r²SCAN predicts that BaSrAuZn intermetallic [R3m] has a mean atomic volume of 37 Å³ per atom.
PET-OMAD-S (machine-learned potential) gives CsKPdGe2 [P-6m2] (-1% biaxial strain in the (10-10) plane) a mean atomic volume of 40 Å³ per atom.
r²SCAN gives Cu4Zn2Si2Se7S [Pm] a mean atomic volume of 21 Å³ per atom.
SevenNet-0 (machine-learned potential) predicts that LuYO4 [Cm] (remark: doubtful: it relaxed to a cell whose proportions differ from the given one's by over 8%) has a mean atomic volume of 13 Å³ per atom.
r²SCAN gives the zinc niobium fluoride ZnNbF6 [P312] (10 GPa) a mean atomic volume of 11 Å³ per atom.
MS-PBEl predicts that famatinite-type Cu3SbSe4 has a mean atomic volume of 23 Å³ per atom. As measured, it has a volume of 22.59 Å³/atom (diffraction).
BLYP predicts that hexagonal CrSi2 (under biaxial strain of -1% in the (0001) plane) has a mean atomic volume of 12 Å³ per atom. In the lab, unstrained CrSi2 (P6422) shows a volume of 12.02 Å³/atom (diffraction).
r²SCAN predicts that LuAgZn2 intermetallic [Fm-3m] has a mean atomic volume of 17 Å³ per atom.
PET-OMAD-S (machine-learned potential) predicts that TaAu5 intermetallic [C2/m] (12 GPa) has a mean atomic volume of 16 Å³ per atom.
r²SCAN gives LaBi2O4Br [P4/mmm] a mean atomic volume of 19 Å³ per atom.
MS2 predicts that Ga3Al2BAs6 [P3m1] (under biaxial strain of -0.8% in the (0001) plane) has a mean atomic volume of 21 Å³ per atom.
vdW-DF-cx gives Ba3HfTiSnO9 [P3m1] a mean atomic volume of 14 Å³ per atom.
r²SCAN gives BaTeF6 [Fm-3m] a mean atomic volume of 25 Å³ per atom. As measured, BaTeF6 (Fdd2) has a volume of 16.11 Å³/atom (diffraction).
r2SCAN+rVV10 gives LaCr2Si2C [P4/mmm] a mean atomic volume of 14 Å³ per atom.
GGA-PBEsol predicts that the barium zirconium titanium oxide Ba2ZrTiO6 [Fm-3m] has a mean atomic volume of 13 Å³ per atom.
PET-OMAD-S (machine-learned potential) predicts that LaPdBi [F-43m] has a mean atomic volume of 27 Å³ per atom.
r2SCAN+SOC predicts that Au5In intermetallic [P4/mmm] has a mean atomic volume of 18 Å³ per atom.
LAK predicts that Ti3GaC2 [P63/mmc] has a mean atomic volume of 13 Å³ per atom.
GGA-PBEsol predicts that MgPb2S3 [Immm] has a mean atomic volume of 23 Å³ per atom.
TPSS gives ScZnNiIn intermetallic [F-43m] a mean atomic volume of 16 Å³ per atom.
r²SCAN gives K2CdSiSe4 [I-42m] a mean atomic volume of 27 Å³ per atom.
GGA-PBEsol gives the indium oxide In2O3 [P-421c] a mean atomic volume of 15 Å³ per atom. When In2O3 (R-3c) is measured, the volume is 12.61 Å³/atom (diffraction).
MS-B86bl predicts that MgZr2Rh intermetallic [P4mm] (uniaxially strained by +0.5% along [110]) has a mean atomic volume of 20 Å³ per atom.
GGA-PBEsol gives Sc6In3PN2 [C2/m] a mean atomic volume of 18 Å³ per atom.